First-principles data

Within HSE06, BeHfN₂ (space group P3m1) is found to have a computed electronic band gap of 3.09 eV. BeNiF₆ (space group P2₁/c) was studied in HSE06, where its computed electronic band gap equals 3.45 eV. Within r²SCAN, Fe3Ni18Al2B6 (space group R-3m) is found to have a computed electronic band gap of 0.00 eV. Ti₄Fe₆CoAl (space group P-3m1) was studied in r²SCAN, where its computed electronic band gap equals 0.00 eV. IrSiS (space group P2₁/c) was studied in HSE06, where its computed electronic band gap equals 1.84 eV. Within r²SCAN+rVV10, AlGeTe (space group R-3m) is found to have a computed electronic band gap of 0.88 eV. Hf₈Si₇Se₉ (space group P-4m2) was studied in r²SCAN+rVV10, where its computed electronic band gap equals 0.00 eV. AuSc₁₈Ga₅O₃₆ (space group P-1) was studied in HSE06, where its computed electronic band gap equals 3.06 eV. As measured, GaAlO3 (alloy, R-3c) has a band gap of 6.45 eV (film, XPS energy-loss onset). Within HSE06, monoclinic GaAlO3 (space group C2/m) is found to have a computed electronic band gap of 5.20 eV. Within HSE06, Na₇EuBe₈SiO₄(AsO₄)₇ (space group P1) is found to have a computed electronic band gap of 2.29 eV. Rb₅AgP₂ (space group R-3m) was studied in HSE06, where its computed electronic band gap equals 1.35 eV. Within r²SCAN, Ce₂Y (space group P6/mmm) is found to have a computed electronic band gap of 0.00 eV. Experiment gives KBiS2 (R-3m) a band gap of 1.55 eV (powder, diffuse reflectance). beta-potassium bismuth disulfide was studied in rev-vdW-DF2, where its computed electronic band gap equals 1.46 eV. Within r²SCAN, Sr3SnSe4 (space group I-43m) is found to have a computed electronic band gap of 2.32 eV. Cs2Ba3Mo3Re2O20 (space group I-42d) was studied in HSE06, where its computed electronic band gap equals 4.71 eV. GdBi₁₅Te₁₅Se₁₆S (space group P1) was studied in HSE06, where its computed electronic band gap equals 0.47 eV.